Simulation summary

In the lab, PtS2 (P-3m1) shows a volume of 18.26 Å³/atom (diffraction). GFN1-xTB (tight binding) predicts that 1T-PtS₂ (remark: doubtful: it relaxed to a cell whose proportions differ from the given one's by over 8%) has a volume of 16.1 Å³/atom.
LDA predicts that Y₃Ge₂ (space group R-3m) has a volume of 27.0 Å³/atom.
r2SCAN predicts that TiRuAl₄ (space group Amm2) has a volume of 14.9 Å³/atom.
When SnS (Fm-3m) is measured, the volume is 24.39 Å³/atom (diffraction). HSE06 predicts that rock-salt SnS (space group Fm-3m) has a volume of 24.5 Å³/atom.